SevenNet-l3i5 (machine-learned potential) gives monoclinic Ge10Sn3SiC2 [Cm, no. 8] a volume per atom of 22.4 Å³/atom.
PET-OMAD-S (machine-learned potential) predicts that TaPd2Al [P63/mmc] has a volume per atom of 15.8 Å³/atom.
HSE06 hybrid DFT predicts that Rb2O8IBr [I-4m2] has a volume per atom of 20.0 Å³/atom.
SevenNet-0 (machine-learned potential) gives tetragonal Y6In2CN [P4/mmm, no. 123] a volume per atom of 23.4 Å³/atom.
r2SCAN meta-GGA gives orthorhombic LiMnZrS4 [Imma, no. 74] a volume per atom of 20.1 Å³/atom.
BEEF-vdW gives cubic ScB12 a volume per atom of 7.8 Å³/atom. Experiment gives it a volume of 7.80 Å³/atom (diffraction).
r2SCAN meta-GGA predicts that Pt2Zn4GaSi [P-6m2] has a volume per atom of 15.3 Å³/atom.
r²SCAN+D4 predicts that hexagonal In2SeS [P-6m2, no. 187] (-1% (0001) biaxial strain) has a volume per atom of 27.9 Å³/atom.
PET-MAD-S 1.6 (machine-learned potential) gives tetragonal W5Ta [P4/mmm, no. 123] a volume per atom of 16.2 Å³/atom.
r2SCAN meta-GGA gives hexagonal BaAu2 [P6/mmm, no. 191] (remark: doubtful) a volume per atom of 28.3 Å³/atom. When it is measured, the volume is 27.44 Å³/atom (diffraction).
SevenNet-0 (machine-learned potential) gives In3Se [Imm2] (remark: doubtful: it relaxed to a cell whose proportions differ from the given one's by over 8%) a volume per atom of 28.4 Å³/atom.
r2SCAN meta-GGA gives tetragonal AgAuCu2In8 [I4/mmm, no. 139] a volume per atom of 22.3 Å³/atom.
PET-MAD-S 1.6 (machine-learned potential) predicts that rhombohedral Ag3GeF7 [R3m, no. 160] has a volume per atom of 13.1 Å³/atom.
r2SCAN meta-GGA gives monoclinic Cu2Ge2PBi3 [C2, no. 5] a volume per atom of 26.1 Å³/atom.
SevenNet-l3i5 (machine-learned potential) gives trigonal Fe2Si [P-3m1, no. 164] a volume per atom of 10.8 Å³/atom.
DFT (PBEsol) gives orthorhombic Cs2PdS2 [Cmc21, no. 36] (-3.6% (100) biaxial strain) a volume per atom of 27.3 Å³/atom.
HSE06 hybrid DFT predicts that cubic Cu2Sn3Pb [Pn-3m, no. 224] has a volume per atom of 23.2 Å³/atom.
SevenNet-0 (machine-learned potential) predicts that tetragonal FeCuGa2 [P4/mmm, no. 123] (uniaxial strain ∥ [001]: -1.2%) has a volume per atom of 13.0 Å³/atom.
r2SCAN meta-GGA gives tetragonal Ba2SeH2 [I4/mmm, no. 139] a volume per atom of 24.3 Å³/atom.
CHGNet 0.3.0 (machine-learned potential) gives orthorhombic Ba5SrTi4O14 [Amm2, no. 38] (uniaxial strain ∥ [001]: +0.5%) a volume per atom of 14.6 Å³/atom.
HSE06 hybrid DFT predicts that trigonal PbZnS2O8 [P-3, no. 147] has a volume per atom of 13.0 Å³/atom.
vdW-DF3-opt1 predicts that orthorhombic SnSeTe [I212121, no. 24] (remark: doubtful: it relaxed to a cell whose proportions differ from the given one's by over 8%) has a volume per atom of 33.5 Å³/atom.
r2SCAN meta-GGA predicts that tetragonal Y2Pt2O5 [P42/m, no. 84] has a volume per atom of 12.6 Å³/atom.
DFT (PBEsol) predicts that orthorhombic HgMg2Te3 [Imm2, no. 44] has a volume per atom of 33.8 Å³/atom.